crystal	space group	system	observed	functional	remark	result
VHf2Ge2	P4/mbm	-	-	r2SCAN+SOC	-	volume per atom 17.1 Å³ per atom
MoV2WSe8	Cm	(100) in-plane biaxial strain of -2.4%	-	PBEsol+DMFT	doubtful: differences from other cells or methods may come from unequal k-meshes, smearings or other settings	quasiparticle mass renormalization 1.269
Ge2Bi2Se5	-	2D slab, biaxially strained in plane by -0.5%	-	DFT (LDA)	-	E(ε) − E(0) 0.468 meV per atom; avg. in-plane σ2D (tension > 0) -0.846 N/m
ZnS	P6_3mc	-	ZnS (10-layer polytype, P63mc): volume = 19.76 Å³/atom (diffraction)	hybrid DFT (HSE06)	-	volume per atom 19.9 Å³ per atom